PdPtCuSb [No. 216]
functional: r²SCAN
V/N: 15.9 Å³/atom

C6H3Br3O2 [No. 19]
functional: r²SCAN+rVV10
V/N: 14.1 Å³/atom
measured: volume 14.42 Å³/atom (120 K, diffraction)

K2SnBr6 [P4/mnc]
functional: r²SCAN+rVV10
V/N: 31.8 Å³/atom

Ti2NiZn [P4/mmm]
functional: r²SCAN
V/N: 14.5 Å³/atom

PbTmInCl6 [P-31c]
functional: r²SCAN+rVV10
V/N: 31.6 Å³/atom

NaTbSeS [R3m]
functional: r²SCAN
V/N: 24.2 Å³/atom

Y2Cu2Ag [No. 127]
functional: r²SCAN
V/N: 20.3 Å³/atom

CsSnAsBr6 [No. 149]
functional: r²SCAN+rVV10
V/N: 40.1 Å³/atom

Ni3Sn4 [No. 166]
functional: r²SCAN
V/N: 18.2 Å³/atom
measured: Ni3Sn4 (C2/m): volume 17.86 Å³/atom (diffraction)

VRuPt2 [No. 59]
functional: r²SCAN
V/N: 14.3 Å³/atom

Cs3NaCr2O8 [P-3m1]
functional: r²SCAN
V/N: 19.1 Å³/atom

Cs2PuF6 [P-3m1]
functional: r²SCAN+U
V/N: 20.8 Å³/atom

SrPt2In [No. 51]
functional: r²SCAN
V/N: 22.7 Å³/atom

Cs3In2Cl7 [No. 139]
functional: r²SCAN+rVV10
V/N: 33.2 Å³/atom

Rb3Gd(BO3)2 [No. 164]
functional: r²SCAN
V/N: 16.4 Å³/atom

La6Sb2AsTe3 [No. 12]
functional: r²SCAN+rVV10
V/N: 33.4 Å³/atom

Sc3Ni11Si4 [No. 194]
functional: r²SCAN
V/N: 12.3 Å³/atom

HfCoIrIn [No. 216]
functional: r²SCAN
V/N: 16.3 Å³/atom

K4Sc3GaO8 [No. 166]
functional: r²SCAN
V/N: 13.3 Å³/atom

PdGa2Br4Cl4 [No. 12]
functional: r²SCAN+rVV10
V/N: 28.4 Å³/atom

Rb2CaV2O7 [No. 14]
functional: r²SCAN
V/N: 17.3 Å³/atom

Na3GdMn3O3(AsO4)3 [P63/m]
functional: r²SCAN+U
V/N: 12.8 Å³/atom
measured: volume 12.68 Å³/atom (293 K, diffraction)

V2CoIrSi2 [No. 6]
functional: r²SCAN
V/N: 14.3 Å³/atom

Sr3Zn8Al3 [No. 71]
functional: r²SCAN
V/N: 20.2 Å³/atom